With PBEsol, we obtain for Cu3AsS4 in I-42m a V/N of 17.8 Å³ per atom. In experiments on Cu3AsS4 (Pmn21), the volume is 18.27 Å³/atom (diffraction).

With r2SCAN, we obtain for ferroelectric orthorhombic zirconium oxide ((010) biaxial strain, ε = -0.5%) a V/N of 11.3 Å³ per atom. Measurements on unstrained ZrO2 (Pca21) find a volume of 11.28 Å³/atom (diffraction).